formula	space group	case	functional	remark	result	experiment
orthorhombic VNb<sub>2</sub>Si<sub>6</sub> (001) surface	C222	13.0 Å film	PBEsol	-	work function 3.92 eV	-
orthorhombic AlCsBr<sub>4</sub> (001) surface	Pnma	10.3 Å film	PBE	-	ionization potential 6.96 eV	-
HfTiS2Se2	Cm	sheet, 1 layer	LDA (VWN)	doubtful	density of states within about 0.2 eV of the Fermi level 0.113 states/eV per atom	-
orthorhombic NiMnF<sub>4</sub>	Cmmm	neutral F vacancy (next to 2 Mn and 1 Ni), 24-atom cell, from the pure elements	PBEsol	-	formation energy 4.60 eV	-
orthorhombic RuTiO<sub>4</sub> (010) surface	Cmmm	13.3 Å film	PBE	-	surface energy 0.49 J/m2	-
L12 Pt<sub>3</sub>Ag (111) surface	-	9.1 Å film	PBEsol	-	surface energy 1.54 J/m2	-
KO3Cl phase II	R3m	(11-20) surface, 11.4 Å film	PBEsol	-	surface energy 0.13 J/m2	-
tetragonal SrF<sub>2</sub>	I4/mmm	neutral Sr vacancy, under -2.25% of biaxial strain in the (001) plane, 24-atom cell	HSE06	-	calculated widest gap near the Fermi level 8.315 eV; calculated gap between filled and empty levels 0.372 eV; net spin moment of the cell 2 μB; largest spin moment on one atom 0.217 μB	-
In<sub>3</sub>Y	-	slab cut parallel to the (111) plane, about 11 Å thick, with Pb for the outermost In	PBEsol	-	work function 3.75 eV	-
B1 HfC	-	neutral B interstitial defect, 32-atom cell, Hf-rich	TPSS	doubtful: it includes the strain energy of another functional's geometry	formation energy 2.72 eV	-
orthorhombic LiSi<sub>2</sub>N<sub>3</sub> (110) surface	Cmc2<sub>1</sub>	9.2 Å film	PBEsol	-	surface energy 1.81 J/m2	-
Mo (110) surface	-	20.1 Å film	LDA	-	work function 4.47 eV	work function = 4.95 eV ((110) face)
orthorhombic NiSi	Pmmn	Ge on the Si site, 1 in 16	LDA	-	density of states within about 0.4 eV of the Fermi level 0.295 states/eV per atom	-
orthorhombic SnPb<sub>2</sub>Se<sub>2</sub>Te (010) surface	Imm2	6.2 Å film	HSE06@PBE	-	calculated band gap 1.23 eV	-
HfSnSi2O8	I-4	-	PBEsol	-	calculated band gap 3.02 eV	-
RhAlO3	P63/mmc	N substituting for O (4-fold site), 16.7% N	PBEsol	doubtful: the moment doesn't fit the electron count, so bands are partly filled on this k-mesh	net spin moment of the cell 0.632 μB; largest spin moment on one atom 0.322 μB	-
monoclinic Al<sub>2</sub>In<sub>3</sub>P<sub>3</sub>As<sub>2</sub> (010) surface	Cm	6.1 Å film	PBE	-	calculated band gap 0.52 eV	-
Ge5Si7	P3m1	P substituting for Si (site 6 of 7), 1 in 21	PBE	-	substitution energy 0.48 eV	-
marcasite-type RuAs2	Pnnm	neutral Ru vacancy, 24-atom cell	PBEsol0	-	calculated gap between filled and empty levels 0.806 eV	-
hexagonal ordered W<sub>0.5</sub>Mo<sub>0.5</sub>Se<sub>2</sub>	P-6m2	neutral Mo vacancy, under -1.2% of biaxial strain in the (0001) plane, 24-atom cell, from the pure elements	optB86b-vdW	doubtful: it includes the strain energy of another functional's geometry	formation energy 4.95 eV	-
NiTiGe<sub>2</sub>	-	slab cut parallel to the (110) plane, about 10 Å thick (on the ordered crystal's own axes)	PBEsol	-	density of states within about 0.2 eV of the Fermi level 0.654 states/eV per atom	-
trigonal Zn<sub>2</sub>CdTe<sub>3</sub> (11-20) surface	P3m1	6.7 Å film	HSE06@PBE	-	electron affinity 3.42 eV	-
AlTi	-	slab cut parallel to the (110) plane, about 10 Å thick ({100} on the underlying cubic axes), with Ge for the outermost Al	PBE	-	work function 3.66 eV	-
HfSeTe	P3m1	-	optB88-vdW	-	density of states within about 0.2 eV of the Fermi level 0.193 states/eV per atom; mean Fermi velocity 3.955 10⁵ m/s	-
trigonal IrRb<sub>2</sub>F<sub>6</sub>	P-3m1	-	r2SCAN	doubtful	density of states within about 0.4 eV of the Fermi level 0.221 states/eV per atom; spin polarisation near the Fermi level -85.01 %	-
trigonal HgCdSeTe	P3m1	-	Stillinger-Weber (force field)	-	lowest optical phonon at the zone centre (negative if imaginary) 50.71 cm⁻¹	-
NaSnP	P63mc	(11-20) surface, 3.8 Å film	HSE06@PBE	-	calculated smallest direct gap 1.282 eV	-
trigonal CSiO<sub>4</sub>	P321	-	PBE	doubtful	electron effective mass 0.77 m_e	-
Ag2ClI	P4mm	-	HSE06	-	calculated band gap 2.51 eV	-
trigonal HfSSe	P3m1	-	LDA	doubtful: it includes the strain energy of another functional's geometry	formation energy -1.53 eV/atom	-
orthorhombic InCa<sub>2</sub> (010) surface	Pnma	5.3 Å film	PBEsol	-	mean distance to the nearest neighbour 3.223 Å; distance between the film's outermost nuclei 3.578 Å; shortest distance between two atoms 3.182 Å	-
monoclinic ordered Hf<sub>0.5</sub>Zr<sub>0.5</sub>O<sub>2</sub>	Pc	neutral Hf on the Zr site, 24-atom cell, from the pure elements	MACE-MPA-0+D3(BJ) (machine-learned potential)	-	formation energy -0.63 eV	-